Calculated properties

compound, space group, method, mean atomic volume [Å3/atom], experimental value
AlGa3N4, P3m1, PET-OMAD-S (machine-learned potential), 11, -
InGa2N3, "C2221, no. 20", GFN1-xTB (tight binding), 14, -
CsTlI2, P4/mmm, GGA-PBE, 45, -
VMoO5, "I4mm, no. 107", GGA-PBEsol, 16, VMoO5 (P4/n): volume 13.30 Å³/atom (diffraction)